Computed values

compound  space group  case  functional  result  measured
Au$_2$K$_3$RbSb$_2$  Pm, no. 6  -  r²SCAN+rVV10  absolute value of eQV_zz/h at the gold nucleus 639 MHz; frequency of the uppermost Au NQR line 319 MHz  -
pyrite-type ruthenium disulfide  Pa-3, no. 205  geometry: r2SCAN  G0W0 from r²SCAN, plus r²SCAN's shift by spin-orbit coupling  theoretical VBM–CBM gap 1.2 eV  band gap 1.3 eV (single crystal, optical)